ordered InCl0.5I0.5 in #38, ε = +1.5% along [010], all other strain components zero by HSE06@PBE → calculated VBM–CBM gap 1.36 eV
ordered GeS0.2Te0.8 in #8, +1.2% (001) biaxial strain by HSE06@PBE → calculated VBM–CBM gap 0.68 eV
MnTa in Cmmm by RPBE → calculated VBM–CBM gap 0.00 eV
B2 HfCo in Pm-3m, on the lattice of HfRu by PBEsol → calculated VBM–CBM gap 0.00 eV
ScGaO3 in #161, lattice fixed to that of InGaO3 by PBE → calculated VBM–CBM gap 3.20 eV
SbSeI in #62, +1% uniaxial deformation along [100] by PBE0@PBE → calculated VBM–CBM gap 2.59 eV [lab value: unstrained SbSeI (Pnma): band gap 1.71 eV]
PtTe2, sheet by PBE → calculated VBM–CBM gap 0.75 eV
InSnO3Br in #47 by PBEsol → calculated VBM–CBM gap 0.00 eV
cubic WO3, +1% (001) biaxial strain by PBE0@PBE → calculated VBM–CBM gap 2.72 eV [lab value: unstrained WO3 (P21/c): band gap 2.6 eV]
Fe3CoNi8 in #47, -3.6% (001) biaxial strain by PBEsol → calculated VBM–CBM gap 0.00 eV
Sn2Ge3Se3Te2 in #160, +1.2% uniaxial deformation along [010] by HSE06 (remark: doubtful: the step to a band edge, which was taken from another method's bands, may not hold here) → calculated VBM–CBM gap 0.17 eV
Cr3P in I-4, +1.5% biaxial strain in the (001) plane by PBE (remark: doubtful) → calculated VBM–CBM gap 0.00 eV
AuCu3-type ScIn3 in Pm-3m, -3.6% uniaxial strain along [111], other dimensions held by LDA → calculated VBM–CBM gap 0.00 eV
t-HfO2, external pressure of 5 GPa by GW (G0W0 from PBE) → calculated VBM–CBM gap 6.30 eV [lab value: HfO2 (monoclinic, P21/c) at ambient pressure: band gap 5.8 eV]
Cu2InAlO4 in C2/m, -1% uniaxial strain along [100] by LDA → calculated VBM–CBM gap 1.04 eV
Ni3Ag2CuSn2 in #25, +2% (001) biaxial strain by LDA → calculated VBM–CBM gap 0.00 eV
BaPbHf2O6 in #123, external pressure of 7.5 GPa by HSE06@PBE → calculated VBM–CBM gap 5.00 eV
ordered Al0.5Ga1.5O3 in #8, +0.75% (001) biaxial strain by TPSS → calculated VBM–CBM gap 2.75 eV [lab value: Al0.5Ga1.5O3 (alloy, monoclinic beta, C2/m): band gap 5.15 eV (film, XPS energy loss onset)]
Y2NF2Br in P-6m2, at 4.5 GPa by HSE06@PBE → calculated VBM–CBM gap 4.03 eV
Ge3SSe2 in #71 by PBEsol → calculated VBM–CBM gap 0.00 eV
LiF in #225, external pressure of 20 GPa by HSE06@PBE → calculated VBM–CBM gap 13.54 eV [lab value: LiF (Fm-3m) at ambient pressure: band gap 14.0 eV (approximate value)]
CdSnSbBi in #25, -2% (100) biaxial strain by rev-vdW-DF2 → calculated VBM–CBM gap 0.00 eV
GaNbS4 in #10 by PBE+D3(BJ) → calculated VBM–CBM gap 0.00 eV
tetragonal La4Ni3O10, +0.8% (001) biaxial strain by PBEsol → calculated VBM–CBM gap 0.00 eV